Simulation summary

Within r²SCAN, orthorhombic IrSnY in Pnma, orthorhombic is found to have an a-axis length of 6.996 Å, a lattice constant b of 4.551 Å and a lattice parameter c of 7.992 Å. In experiments on it, a = 6.936, b = 4.516, c = 7.968 Å (Guinier powder X-ray diffraction, on the paper's own axes).
Within r²SCAN, the (100) face of tetragonal As2BaFeRh in I-4m2, tetragonal (7.9 Å film) is found to have an average nearest-neighbor distance of 2.560 Å, a slab thickness between the outermost nuclei of 7.052 Å and a closest atom–atom distance of 2.317 Å.
trigonal Al4C4Nb7Ti in P3m1, trigonal was studied in r²SCAN, where its formation energy from the elements equals -0.66 eV atom⁻¹.
Within GGA-PBEsol, hexagonal BrHOSr in P6_3mc, hexagonal is found to have a formation energy from the elements of -2.11 eV atom⁻¹.